| compound | symmetry | case | observed | theory | remark | result |
|---|---|---|---|---|---|---|
| InGa4ScN6 | Cm | - | - | GFN1-xTB (tight binding) | - | atomic volume 12.6 Å³/atom |
| MgV2O4 | Imma | - | MgV2O4 (Fd-3m): volume = 10.66 Å³/atom (diffraction) | DFT (PBE) | - | atomic volume 10.7 Å³/atom |
| rock-salt germanium monosulfide | - | - | - | DFT-LDA | - | aggregate compressional wave velocity V_P 5.739 km s⁻¹; transverse elastic wave velocity in the polycrystal 3.505 km s⁻¹; Θ_D (elastic) 436.0 K |
| Mg4CuSe5 | I4/mmm | -0.75% isotropic strain within the (001) plane | - | DFT (PBEsol) | - | a-axis length 3.774 Å; c-axis length 27.00 Å; theoretical density 4.798 g/cc; nearest-neighbor distance averaged over all atoms 2.638 Å; shortest center-to-vertex distance in the Cu coordination polyhedron 2.588 Å; longest Cu–neighbour distance in the first coordination sphere 2.669 Å |
| Ta3Co2NiSi3 | P3m1 | - | - | DFT (PBE) | - | atomic volume 15.2 Å³/atom |
| K2CuFeH6 | P4/mmm | - | - | PET-OMat-S (machine-learned potential) | - | formation energy per atom 0.02 eV per atom |
| KAgGeF6 | F-43m | - | - | DFT (PBE) | - | theoretical density 3.525 g/cc; nearest-neighbor distance averaged over all atoms 2.040 Å; a-axis length 8.566 Å; mean distance between the germanium site and the 6 closest atoms 1.839 Å |
| PbGeSi | P3m1 | - | - | MACE-MPA-0 (machine-learned potential) | - | Voigt–Reuss–Hill shear modulus 16.15 GPa; Hill-averaged Young's modulus 43.68 GPa; elastic modulus C11 75.10 GPa; elastic modulus C12 38.99 GPa; elastic modulus C13 34.06 GPa; elastic modulus C33 79.60 GPa |
| Mg2Cd2ZnHgTe6 | C2 | -1% isotropic strain within the (100) plane | - | DFT (r2SCAN) | - | a-axis length 6.541 Å; b-axis length 19.13 Å; c-axis length 6.396 Å; theoretical density 5.415 g/cc; nearest-neighbor distance averaged over all atoms 2.744 Å; shortest center-to-vertex distance in the Cd coordination polyhedron 2.818 Å |
| InBSb2 | Pmma | - | - | rev-vdW-DF2 | - | atomic volume 26.5 Å³/atom |
| Zr2GeSiO8 | R3m | 6 GPa | - | DFT (PBE) | - | a-axis length 5.838 Å; c-axis length 28.73 Å; theoretical density 2.415 g/cc; nearest-neighbor distance averaged over all atoms 1.704 Å; shortest center-to-vertex distance in the Si coordination polyhedron 1.610 Å; longest Si–neighbour distance in the first coordination sphere 1.614 Å |
| CuIn4 | C2/m | - | - | WC | - | computed E_g 0.00 eV |
| SrCoOS | Pmmm | 2 GPa | - | PET-OMat-S (machine-learned potential) | doubtful: it relaxed to a cell whose proportions differ from the given one's by over 8% | atomic volume 18.3 Å³/atom |
| Ni | Im-3m | - | Ni (Fm-3m): ordered moment = 0.62 μB (for Ni, neutron scattering) | rSCAN | - | density of states within about 0.2 eV of the Fermi energy 1.171 states/eV per atom; mean carrier speed at the Fermi energy 3.731 10⁵ m/s; spin polarization near the Fermi level -73.55 %; maximum local spin moment 0.728 Bohr magnetons |
| Hf4AlN3 | P63/mmc | - | - | DFT (PBEsol) | - | formation energy per atom -1.61 eV per atom |
| MgGeN2 (magnesium germanium nitride) | R3m | under biaxial strain of +1.6% in the (0001) plane, other dimensions fixed | - | MACE-MPA-0+D3(BJ) (machine-learned potential) | - | E_strained − E_unstrained 6.193 meV/atom; avg. in-plane stress (+ = tension) 4.918 GPa |
| CdPbTe2 | R3m | - | - | PW91 | without LO-TO splitting | highest Γ-point phonon frequency 142 cm^-1 |
| ZrAsBr | - | two-dimensional (2D) nanosheet, uniaxial strain of +2.4% in the sheet plane, transverse to the shortest primitive vector | - | DFT-LDA | - | E_strained − E_unstrained 3.729 meV/atom; σ_2D (uniaxial, tensile positive) 1.261 N/m |
| Na3CuO3 | P42/mnm | +1.5% biaxial strain in the (110) plane | - | DFT (PBEsol) | - | E_strained − E_unstrained 2.089 meV/atom; avg. in-plane stress (+ = tension) 1.859 GPa |
| Cs2InAlH6 | Fm-3m | - | - | hybrid DFT (HSE06) | - | computed E_g 0.91 eV |
| LiAgGeS3 | P21 | +2% biaxial strain in the (001) plane | - | GLLB-SC | - | computed smallest direct gap 2.768 eV |
| HfZrO4 (HZO) | I-4m2 | - | - | vdW-DF-cx | - | atomic volume 14.1 Å³/atom |
| WMo2N3 | Cmc21 | 7.5 GPa | - | WC | - | density of states within about 0.4 eV of the Fermi energy 0.457 states/eV per atom |
| W2SSe3 | - | two-dimensional (2D) nanosheet, ε_yy = +1.6%, other strain components zero, y in-plane and ⊥ shortest lattice vector | - | DFT (PBEsol) | - | harmonic mean of the directional hole effective masses 0.430 mₑ; E_strained − E_unstrained 2.947 meV/atom; σ_2D (uniaxial, tensile positive) 2.046 N/m |